{"formula": "Cd₃MgSTe₃", "sg": "P3m1, #156", "xc": "LDA", "electron band mass [m₀]": 0.11}
{"formula": "WNi₆Zn", "sg": "P4/mmm, #123", "case": "+1% equibiaxial strain in (001)", "xc": "r2SCAN", "unit-cell parameter a [angstrom]": 3.610, "cell parameter along the c axis [angstrom]": 6.973, "crystal density [g/cm^3]": 10.99, "average distance from each atom to its closest neighbor [angstrom]": 2.505, "minimum first-shell distance around Ni [angstrom]": 2.500, "longest center-to-vertex distance in the Ni coordination polyhedron [angstrom]": 2.553}
{"formula": "Sc₃PtIn₂", "sg": "P4/mmm, #123", "xc": "HSE06", "min. optical phonon freq. at Γ (imag. as negative) [cm⁻¹]": 50.14}
{"formula": "Ca₃GaN₃", "sg": "P4/mmm, #123", "xc": "r2SCAN", "formation enthalpy [eV/atom]": -0.85}
{"formula": "Sn2PtS3Se3", "sg": "P3m1", "case": "-1.2% uniaxial strain along [0001]", "xc": "r²SCAN+rVV10", "ΔE vs. the undeformed cell [meV atom⁻¹]": 0.267, "stress along the uniaxial loading direction (positive for tension) [GPa]": -0.312}
{"formula": "Sc3In2Al", "sg": "P4/mmm", "xc": "rMS-RPBEl", "DOS within ~0.4 eV of EF [states/eV per atom]": 0.809}
{"formula": "Cs₂HgBr₃Cl", "sg": "Cm, #8", "xc": "HSE06", "formation enthalpy [eV/atom]": -1.43}
{"formula": "YSc₃In₂N₆", "sg": "P3m1, #156", "xc": "HSE06", "calculated bandgap [eV]": 1.53}
{"formula": "HgGa₄P₄Se", "sg": "R3m, #160", "xc": "PET-MAD-S 1.6 (machine-learned potential)", "elastic stiffness c44 [GPa]": 34.33, "Poisson's ratio from the Hill-averaged bulk and shear moduli": 0.263, "polycrystalline P-wave velocity [km s⁻¹]": 4.896, "polycrystalline shear wave velocity [km s⁻¹]": 2.777, "Debye temperature from elastic constants [K]": 329.7}
{"formula": "Ir₂Co₅NiGe₄", "sg": "Fmm2, #42", "xc": "r2SCAN", "net spin moment [μ_B/atom]": 0.58}
{"formula": "Sc₃GaN", "sg": "Pm3̄m, #221", "xc": "HISS+SOC", "DOS within ~0.4 eV of EF [states/eV per atom]": 0.369}
{"formula": "CoAlRuCu", "sg": "I4/mmm, #139", "xc": "HSE06", "formation enthalpy [eV/atom]": -0.28}
{"formula": "Sc₂GaAl₂N₅", "sg": "I4̄m2, #119", "xc": "r2SCAN", "average volume per atom [A^3/atom]": 12.2}
{"formula": "Y₂Se₃", "sg": "R3̄c, #167", "xc": "PBEsol", "zero-frequency electronic refractive index (directional average)": 2.728, "birefringence Δn (ne − no)": 0.005}
{"formula": "Sc₂InAlN₄", "sg": "R3̄m, #166", "case": "+2% uniaxial deformation along [0001]", "xc": "HSE06", "calculated minimum direct band gap [eV]": 3.301}
{"formula": "Pt₅In", "sg": "P6̄2m, #189", "case": "+1.6% biaxial (0001) strain at constant perpendicular cell length", "xc": "r²SCAN+SOC", "DOS within ~0.2 eV of EF [states/eV per atom]": 0.928, "ΔE vs. the undeformed cell [meV atom⁻¹]": 11.88, "average of the two in-plane principal stresses (tension taken as positive) [GPa]": 7.032}
{"formula": "rock-salt GaN", "xc": "r2SCAN", "calculated minimum direct band gap [eV]": 3.336, "expt.": "GaN (hexagonal, P63mc): band gap = 3.5 eV (0 K)"}
{"formula": "B₇P₂N₃Sb₂", "sg": "R3m, #160", "xc": "PBEsol", "min. optical phonon freq. at Γ (imag. as negative) [cm⁻¹]": 42.97}
{"formula": "ordered Mg₀.₇₅Cd₀.₂₅As₂", "sg": "C222, #21", "xc": "r2SCAN", "harmonic average of the effective mass of holes over crystal directions [m₀]": 0.296, "Hill shear modulus [GPa]": 20.62, "Young's modulus E in the Hill approximation [GPa]": 53.43, "Γ-point frequency of the computational cell's topmost phonon branch [cm⁻¹]": 295.8, "ΔE_mix vs. I4122 CdAs₂ and I4122 MgAs₂ [meV atom⁻¹]": 0.986, "Poisson's ratio from the Hill-averaged bulk and shear moduli": 0.295}
{"formula": "InGa₃P₂Sb₂", "sg": "Pm, #6", "case": "-3% uniaxial deformation along [100]", "xc": "r2SCAN", "average volume per atom [A^3/atom]": 25.1}
{"formula": "CsNa₂BiBr₆", "sg": "R3, #146", "xc": "PBEsol", "elastic stiffness c13 [GPa]": 9.36, "elastic stiffness c33 [GPa]": 19.74, "elastic stiffness c44 [GPa]": 5.19, "Poisson's ratio from the Hill-averaged bulk and shear moduli": 0.343, "polycrystalline P-wave velocity [km s⁻¹]": 2.164, "polycrystalline shear wave velocity [km s⁻¹]": 1.058}
{"formula": "ordered Ba₀.₅Ca₀.₅Si₂", "sg": "P3̄m1, #164", "xc": "PBEsol", "electrical resistivity at 300 K [μΩ cm]": 23.9}
{"formula": "ordered Sn₀.₄Si₀.₂Ge₀.₄", "sg": "R3m, #160", "case": "external pressure of 6 GPa", "xc": "rev-vdW-DF2", "DOS within ~0.2 eV of EF [states/eV per atom]": 0.122}
{"formula": "Ba2MgS2Cl2", "sg": "I4/mmm", "xc": "PBEsol", "remark": "doubtful: two programs disagree under PBEsol", "birefringence Δn (ne − no)": -0.064}
{"formula": "Sn₂Sb₂Te₅", "sg": "Cm, #8", "xc": "HSE06", "average volume per atom [A^3/atom]": 33.8}
{"formula": "Cs₂AgBr", "sg": "P4/mmm, #123", "xc": "HSE06", "average volume per atom [A^3/atom]": 44.5}
{"formula": "GeSi₂", "sg": "P3m1, #156", "case": "+1.2% uniaxial deformation along [0001]", "xc": "PBEsol", "ΔE vs. the undeformed cell [meV atom⁻¹]": 1.548, "stress along the uniaxial loading direction (positive for tension) [GPa]": 1.985}
{"formula": "Mo₂Ag₂Cu", "sg": "I4mm, #107", "case": "external pressure of 4 GPa", "xc": "PBEsol", "average volume per atom [A^3/atom]": 14.6}
{"formula": "RuAgO₄", "sg": "I4̄, #82", "xc": "MACE-MPA-0 (machine-learned potential)", "remark": "without LO-TO splitting", "highest phonon wavenumber at q = 0 (without LO–TO splitting) [cm⁻¹]": 756}
{"formula": "ordered AlAs₀.₈Sb₀.₂", "sg": "R3m, #160", "xc": "PBEsol", "average volume per atom [A^3/atom]": 24.0}
{"formula": "Cs₂SeN₂", "sg": "R3̄m, #166", "xc": "HSE06", "min. optical phonon freq. at Γ (imag. as negative) [cm⁻¹]": 55.96}
{"formula": "c-BN", "xc": "non-SCC DFTB (tight binding)", "average volume per atom [A^3/atom]": 6.3, "expt.": "volume = 5.91 Å³/atom (diffraction)"}